| Compound | Symmetry | System | Functional | Computed smallest direct gap [eV] | experimental value |
|---|---|---|---|---|---|
| SnO2 | P3121 | - | HSE06 | 3.375 | SnO2 (rutile, P42/mnm): band gap = 3.8 eV (powder, UV-vis-NIR diffuse reflectance) |
| hexagonal Li3P (10-10) surface | - | 14.6 Å film | r²SCAN | 0.578 | - |
| orthorhombic AuAlSe2 (gold aluminum selenide) | Pmn2_1 | - | PBEsol+D3(BJ) | 0.323 | - |
| rhombohedral CdSnS2 (cadmium tin sulfide) | R3m | - | HSE06@PBE | 0.610 | - |
| rhombohedral AlBAs2 (11-20) surface | R3m | 7.4 Å film | HSE06 | 1.715 | - |
| trigonal Al2InGaO6 (aluminum indium gallium oxide) | P-3m1 | (10-10) face, 10.9 Å film | HSE06@PBE | 3.403 | - |
| monoclinic InGaSe2 (indium gallium selenide) | Pm | - | HSE06@PBE | 1.125 | - |
| cubic intermetallic ZrCoBi (110) surface | F-43m | 4.4 Å film | HSE03 | 0.784 | - |